Calculated properties

PBE+D3(BJ) run on TaWS4 (Pmma), 2D sheet, 2 layers finished: density of states within about 0.2 eV of the Fermi level = 0.424 states/eV per atom
PBEsol run on TiIrO4 (Cmmm) finished: density of states within about 0.2 eV of the Fermi level = 0.371 states/eV per atom
PBEsol run on Co2NiSi6 (Immm), (100) surface, 5.7 Å film finished: density of states within about 0.2 eV of the Fermi level = 0.499 states/eV per atom
LDA run on MnPSe3 (R-3) (remark: not the ground state) finished: density of states within about 0.2 eV of the Fermi level = 0.444 states/eV per atom, spin polarisation near the Fermi level = 60.14 %, largest spin moment on one atom = 3.834 μB [measured: ordered moment = 4.74 μB (for Mn, 4.2 K, neutron powder diffraction)]